Calculated properties

Q: What does r2SCAN meta-GGA give for Fe2GeSi [P4/mmm]?
A: The DOS within ~0.2 eV of EF is 0.185 states/eV per atom, the Hill shear modulus is 78.85 GPa, the modulus of elasticity (Hill average) is 212.6 GPa, the c11 is 433.2 GPa, the c12 is 131.1 GPa and the c13 is 141.5 GPa.

Q: What does PET-OMat-S (machine-learned potential) give for Cr8B3C [C2]?
A: The enthalpy of formation is -0.29 eV per atom.

Task: estimate the GGA-PBEsol result for the (100) CoNiCu surface [P4/nmm] (4.9 Å thick film).
Answer: work function φ 4.52 eV

Task: estimate the mBEEF result for the (11-20) RbCrSe2 surface [R-3m] (3.8 Å thick film) (remark: doubtful: it includes the strain energy of another functional's geometry).
Answer: surface energy σ 0.24 J/m^2

Task: estimate the GGA-PBEsol result for AuBiTe [P213].
Answer: DOS within ~0.4 eV of EF 0.407 states/eV per atom, Hill shear modulus 13.95 GPa, modulus of elasticity (Hill average) 39.31 GPa, c11 88.48 GPa, c12 63.37 GPa and c44 14.97 GPa

Q: What does GGA-PBEsol give for the (001) CrCo surface [Pmma] (8.6 Å thick film)?
A: The surface energy σ is 3.40 J/m^2.

Task: estimate the vdW-DF result for the (001) ZrIr2Si surface [Cmcm] (10.3 Å thick film).
Answer: DOS within ~0.2 eV of EF 0.643 states/eV per atom

Q: What does PET-OMat-S (machine-learned potential) give for MgCu2Zn4 [I4/mmm]?
A: The min. optical phonon freq. at Γ (imag. as negative) is 75.56 cm⁻¹.

Task: estimate the GGA-PBEsol result for Mg2B [P-3m1] (remark: without LO-TO splitting).
Answer: maximum zone-center phonon frequency (no LO-TO splitting) 720 cm⁻¹

Task: estimate the DFT-LDA result for Mn3Co5Ni2 [P4/mmm] (remark: not the ground state).
Answer: DOS within ~0.4 eV of EF 1.571 states/eV per atom, spin polarization around the Fermi energy -7.40 % and maximum local spin moment 1.568 μ_B

Q: What does SevenNet-l3i5+D3(BJ) (machine-learned potential) give for a 2D slab of HfP2O6F2 [P-3m1] (number of layers: 2)?
A: The cleavage energy is 0.30 J/m^2.

Q: What does MACE-MPA-0 (machine-learned potential) give for Gd2S3-type Y2O3?
A: The V/N is 13.2 A^3/atom.
Measurements on Y2O3 (Ia-3) find a volume of 15.07 Å³/atom (298 K, diffraction).

Q: What does HISS give for the (110) Nb2FePd surface [P4/mmm] (6.0 Å thick film)?
A: The calculated VBM–CBM gap is 0.00 eV.

Task: estimate the r2SCAN meta-GGA result for a Pt substitutional on Co in Ru3CoRh2Al6 [Cmmm] (substituted fraction x = 1/4).
Answer: substitution energy -1.60 eV

Task: estimate the MACE-MPA-0+D3(BJ) (machine-learned potential) result for a W substitutional on Si (site 2 of 2) in SiSe2 [P2_1/c] (substituted fraction x = 1/8).
Answer: substitution energy 1.38 eV

Q: What does GGA-PBEsol give for Ag2HgSiSeTe3 [Cm] (remark: without LO-TO splitting)?
A: The maximum zone-center phonon frequency (no LO-TO splitting) is 380 cm⁻¹.

Task: estimate the HSE06 hybrid DFT result for the (110) AgTeSe4 surface [P2/c] (7.9 Å thick film) (remark: doubtful: it includes the strain energy of another functional's geometry).
Answer: surface energy σ 0.01 J/m^2

Task: estimate the r2SCAN meta-GGA result for Cs2PdTeO6 [P-3m1].
Answer: V/N 19.2 A^3/atom

Task: estimate the PET-OMat-S (machine-learned potential) result for Se substituting for Ru in RuAl2 [Fddd] (1 in 8).
Answer: substitution energy 4.01 eV

Task: estimate the r2SCAN meta-GGA result for Sc3InC [R-3m] (remark: doubtful: the average over energy may be far from the value at the Fermi level itself, and can even change the other way).
Answer: DOS within ~0.4 eV of EF 0.206 states/eV per atom

Task: estimate the HLE17 result for Cu2HfSe3 [P2_1/m].
Answer: electron effective mass m* 0.70 m₀

Q: What does HSE12s give for the (10-10) surface of YCoGa [P-62m] (11.9 Å film)?
A: The calculated VBM–CBM gap is 0.00 eV.

Q: What does HSE06 hybrid DFT give for a Pd substitutional on Ni in SrNi2Ge [P6_3/mmc] (substituted fraction x = 1/16)?
A: The substitution energy is -0.61 eV.

Task: estimate the r2SCAN+SOC result for neutral interstitial Mg in Mg4ZnIn5 [P-1] (30-atom supercell) (remark: doubtful: a label or description may not fit the structure that was computed).
Answer: DOS within ~0.4 eV of EF 0.353 states/eV per atom

Q: What does DD-RSH-CAM give for Li7TaO6 [R3]?
A: The calculated widest DOS gap near the Fermi level EF is 7.782 eV and the calculated electronic gap between occupied and empty levels is 7.782 eV.

Task: estimate the PET-OMAD-S (machine-learned potential) result for a neutral Si-on-Sn antisite (next to 4 Sn) in SiSn [P2/m] (24-atom cell, Sn-rich).
Answer: ΔEf -0.41 eV

Task: estimate the r2SCAN meta-GGA result for Au substituting for Ge in stannite Cu2ZnGeSe4 [I-42m] (1 in 4).
Answer: a-axis lattice constant 5.612 Å, unit-cell parameter c 11.11 Å, average distance from the impurity site to the 4 nearest atoms 2.520 Å and lattice volume change on a per-atom basis 0.479 %

Q: What does MS0 give for ThNAt [P4/nmm]?
A: The electron effective mass m* is 0.75 m₀.

Q: What does r2SCAN+SOC give for neutral antisite Ti on the Hf sublattice (site 3 of 3) in Hf5TiN6 [P2/m] (24-atom cell, chemical potentials of the pure elements) (remark: doubtful: it includes the strain energy of another functional's geometry)?
A: The ΔEf is 0.03 eV.

Q: What does PET-OMat-S (machine-learned potential) give for the (001) Mg2Y6C surface [C2/m] (5.7 Å thick film)?
A: The surface energy σ is 0.73 J/m^2.

Task: estimate the rVV10 result for As substituting for O in RbLiO [Pnma] (1 in 8).
Answer: net spin magnetic moment per cell 0.999 μ_B and maximum local spin moment 0.295 μ_B

Q: What does GGA-PBEsol give for the neutral K vacancy in Rb3KAu2Sb2 [Pm] (32-atom supercell) (remark: doubtful)?
A: The net spin magnetic moment per cell is 0.268 μ_B and the maximum local spin moment is 0.040 μ_B.